Simulation summary

When YSc₂N₃ in P-3m1, No. 164 is calculated with PBE, the density of states N(E) averaged over approximately EF ± 0.2 eV is 0.021 states/eV per atom. We ran PBEsol on ordered Hf₀.₅Ti₀.₅Ge₀.₅Si₁.₅ in C2, No. 5 (+1.2% biaxial strain in the (001) plane) and found that its density of states N(E) averaged over approximately EF ± 0.2 eV is 0.347 states/eV per atom. When spinel Y₂CdS₄ in Fd-3m, No. 227 (-1.5% biaxial strain in the (001) plane) is calculated with r2SCAN (remark: without LO-TO splitting), the highest Γ-point phonon frequency is 341 1/cm. When ordered In₀.₇₅Ga₀.₂₅As in R3m, No. 160 is calculated with LDA, the average volume per atom is 26.1 A^3/atom. We ran MACE-MPA-0 (machine-learned potential) on TaMnCoAl in F-43m and found that its average volume per atom is 13.1 A^3/atom. When Ga₇N₆As in R3m, No. 160 is calculated with GFN1-xTB (tight binding) (remark: without LO-TO splitting), the highest Γ-point phonon frequency is 480 1/cm. We ran PBEsol on ordered KTa₀.₅Nb₀.₅O₃ in P4/mmm, No. 123 (+1% biaxial strain in the (001) plane) and found that its average volume per atom is 12.9 A^3/atom. We ran PBEsol on a two-dimensional crystal of BiSb₃Te₆ and found that its IP is 5.07 eV. We ran rev-vdW-DF2 on Cd₂CuO₂Cl₂ in I4/mmm, No. 139 and found that its mass per unit volume is 6.074 g/cm^3, its average nearest-neighbour interatomic distance is 2.312 Å, its lattice parameter a is 3.906 Å, its c lattice constant is 14.02 Å and its Cd-site bond length averaged over the 4 nearest neighbours is 2.496 Å. We ran PET-MAD-S 1.6 (machine-learned potential) on Sc₂GaN₃ in P-6m2, No. 187 (P3m1 order with 33% unlike pairs) and found that its formation energy per atom is -1.49 eV atom⁻¹. When Ca₆Y₂Cr₄O₁₅ in C2, No. 5 is calculated with r2SCAN, the net spin moment is 0.00 Bohr magnetons per atom. When ordered In₀.₅Al₀.₅O in R3m, No. 160 (at 4.5 GPa) is calculated with PBE, the average volume per atom is 11.7 A^3/atom. We ran MEAM (force field) on MnFeNi₂ in Pmmm, No. 47 (-2.4% uniaxial strain along [001]) and found that its average volume per atom is 11.5 A^3/atom. We ran r2SCAN on Sn₂PbSi₅ in P-42m, No. 111 and found that its formation energy per atom is 0.22 eV atom⁻¹. When ordered In₀.₅Ga₀.₅AlO₃ in Cm, No. 8 (+3% biaxial strain in the (010) plane) is calculated with MACE-MPA-0 (machine-learned potential), the E_strained − E_unstrained is 18.88 meV/atom and the mean biaxial stress (tension positive) is 8.628 GPa. When Cd2SeTe in P-4m2 is calculated with PBE+D3(BJ), the GH is 13.18 GPa, the modulus of elasticity (Hill average) is 36.07 GPa and the relative total energy (R3m phase taken as zero) is -3.77 meV/atom. When iridium is calculated with PW91, the average volume per atom is 14.7 A^3/atom. In experiments on Ir (Fm-3m), the volume is 14.15 Å³/atom (diffraction). We ran SevenNet-0+D3(BJ) (machine-learned potential) on Sc₂AlN₃ in I4/mmm, No. 139 (+3% uniaxial strain along [110]) and found that its lowest zone-center optical phonon frequency (negative if imaginary) is -193.1 1/cm. We ran LDA on CsCuF₂ in R-3m, No. 166 and found that its me* is 0.48 m_e. We ran PBEsol on antifluorite dipotassium monoxide (+1.6% uniaxial strain along [111]) and found that its εs is 8.8. As measured, unstrained K2O (Fm-3m) has a static permittivity of 16 (at 450 MHz). When a sheet of TiPS3 is calculated with r2SCAN (remark: doubtful), the N(EF) is 0.231 states/eV per atom, the degree of spin polarisation around EF is -96.43 % and the maximum site-projected spin moment is 0.750 μ_B. We ran PBE on wurtzite cadmium(II) telluride and found that its calculated min. direct gap is 0.558 eV. Measurements on CdTe (P63mc) find a band gap of 1.47 eV (film, UV-Vis absorption). We ran PET-OMat-S (machine-learned potential) on CrCoAs in P4/nmm and found that its average volume per atom is 13.1 A^3/atom. When SnTiTe₄ in P-3m1, No. 164 (at 3 GPa) is calculated with r2SCAN+rVV10, the density of states N(E) averaged over approximately EF ± 0.2 eV is 0.365 states/eV per atom.